Computed values

LaFeO$_3$ (Pm-3m)
functional: optB86b-vdW
net magnetization: 0.51 Bohr magnetons per atom
experimental value: LaFeO3 (orthorhombic perovskite, Pnma): saturation moment per atom 0.0088 μB (single crystal, in a saturating field, weak ferromagnetic moment of canted antiferromagnet)

Ta$_2$NbN$_3$ (Cm), (001) plane strained biaxially by +1%
functional: GGA-PBE
ΔE vs. the undeformed cell: 4.718 meV/atom
average of the two in-plane principal stresses (tension taken as positive): 6.685 GPa

Sc$_2$TiBiO$_6$ (R3)
functional: GGA-PBEsol
remark: doubtful: it includes the strain energy of another functional's geometry
formation energy from the elements: -2.78 eV/atom

Mg4Fe2O7 (Cmce)
functional: PBE+U
largest local spin magnetic moment μ$_{spin}$: 4.180 μB

MoSeTe (P6$_3$mc)
functional: rev-vdW-DF2
V/N: 22.8 A^3/atom

TiSn$_3$S$_8$ (Pm)
functional: vdW-DF-cx
calculated band gap: 0.00 eV

KScZr$_2$O$_6$ (Amm2)
functional: revTPSS
V/N: 14.2 A^3/atom

ordered In$_{0.5}$Al$_{0.5}$BN$_2$ (P3m1)
functional: GGA-PBE
hole conductivity effective mass (directional harmonic mean): 0.694 mₑ

HfVN$_2$ (R-3m), in the unit cell of TiVN$_2$
functional: GGA-PBEsol
DOS within ~0.2 eV of E$_F$: 0.388 states/eV per atom
average Fermi velocity: 5.613 10⁵ m/s

CdMn$_2$Te$_3$ (P3m1), +2% uniaxial deformation along [0001], cell otherwise fixed
functional: HSE06
net magnetization: 0.00 Bohr magnetons per atom

BaMnInF$_7$ (C2/c)
functional: PBE+U
largest local spin magnetic moment μ$_{spin}$: 4.660 μB

HgZn2SeTe2 (P3m1)
functional: revPBE
V/N: 30.6 A^3/atom

ordered InP$_{0.5}$As$_{0.25}$Sb$_{0.25}$ (R3m), (0001) plane strained biaxially by +0.8%
functional: PET-MAD-S 1.6 (machine-learned potential)
ΔE vs. the undeformed cell: 1.234 meV/atom
average of the two in-plane principal stresses (tension taken as positive): 0.867 GPa

WReS$_3$Te (P3m1)
functional: PBE+D3(BJ)
formation energy from the elements: -0.42 eV/atom

Sr$_2$ZrSnO$_6$ (P4/mmm)
functional: vdW-DF-C09
calculated band gap: 2.46 eV

Cs6Mn2O7 (P21/c)
functional: PBE+U
V/N: 24.8 A^3/atom

FeCr$_3$O$_7$ (R-3)
functional: PBE+U
largest local spin magnetic moment μ$_{spin}$: 4.210 μB

Cd4TeS3 (P-43m), +2.4% uniaxial strain along [111], other dimensions held
functional: LDA
conduction-band effective mass: 0.06 mₑ

PtAu (P-6m2), +2.25% (0001) biaxial strain, out-of-plane dimension fixed
functional: PET-OMAD-S (machine-learned potential)
ΔE vs. the undeformed cell: 25.52 meV/atom
average of the two in-plane principal stresses (tension taken as positive): 10.11 GPa

CaCdPb (P-62m), under uniaxial strain of +2% in the [1-100] direction
functional: GGA-PBEsol
unit cell dimension a: 7.775 angstrom
c-axis lattice parameter: 4.703 angstrom
ρ$_{calc}$: 7.371 g/cc
mean nearest-neighbour distance: 3.063 angstrom
minimum first-shell coordination distance d$_{min}$ of Ca: 3.273 angstrom
d$_{max}$ from Ca to its first coordination shell: 4.031 angstrom

HfW (Cmmm)
functional: r²SCAN
DOS within ~0.2 eV of E$_F$: 1.107 states/eV per atom
average Fermi velocity: 5.145 10⁵ m/s
Voigt–Reuss–Hill shear modulus: 63.47 GPa
Hill Young's modulus E$_H$: 171.3 GPa
isotropic Poisson ratio (VRH): 0.350
v$_L$ (polycrystal): 4.071 km s⁻¹

GaAl$_5$PSb$_4$As (Pm)
functional: GGA-PBE
minimum first-shell coordination distance d$_{min}$ of Al: 2.432 angstrom
d$_{max}$ from Al to its first coordination shell: 2.710 angstrom

Rb$_2$CO$_3$ (P6$_3$/mcm)
functional: GGA-PBEsol
calculated band gap: 3.82 eV

La5Si3 (I4/mcm), +2.4% shear strain between [100] and [001]
functional: AM05
DOS within ~0.4 eV of E$_F$: 0.937 states/eV per atom

ordered Ga$_{0.5}$Al$_{0.5}$As$_{0.5}$Sb$_{0.5}$ (R3m)
functional: PET-OMAD-S (machine-learned potential)
second-order elastic constant C$_{44}$: 28.02 GPa
isotropic Poisson ratio (VRH): 0.266
empirically predicted hardness H$_V$: 4.561 GPa
v$_L$ (polycrystal): 4.488 km s⁻¹
polycrystalline shear wave velocity: 2.536 km s⁻¹
elastic Debye temperature θ$_D$: 283.7 K

TiO$_2$(B) (C2/m), (010) plane strained biaxially by -1.2%
functional: Buckingham (force field)
V/N: 11.7 A^3/atom
experimental value: unstrained TiO2 (P42/mnm): volume 10.39 Å³/atom (diffraction)

PtPd$_2$ (Cmmm)
functional: SevenNet-l3i5 (machine-learned potential)
total energy with respect to the I4/mmm-ordered phase: -3.337 meV/atom

Ba$_2$Mn$_2$Sb$_3$Bi (Immm), (001) plane strained biaxially by -1.5%
functional: PET-OMat-S (machine-learned potential)
V/N: 30.9 A^3/atom

body-centered cubic Pb
functional: WC
V/N: 30.9 A^3/atom
experimental value: Pb (Fm-3m): volume 30.33 Å³/atom (diffraction)

FeNi$_2$O$_4$ (Fd-3m)
functional: GGA-PBE
remark: doubtful
unit cell dimension a: 8.107 angstrom
ρ$_{calc}$: 5.915 g/cc
mean nearest-neighbour distance: 1.859 angstrom
minimum first-shell coordination distance d$_{min}$ of O: 1.803 angstrom
d$_{max}$ from O to its first coordination shell: 2.000 angstrom

Ga2AsSb (Pmm2), on the lattice of Al2AsSb
functional: LDA
calculated band gap: 0.00 eV
experimental value: unstrained GaAs0.5Sb0.5 (alloy, F-43m): band gap 0.81 eV

Sc3InN4 (C2/m), -1.5% biaxial strain in the (001) plane
functional: HSE06
calculated direct gap E$_g$,dir: 2.530 eV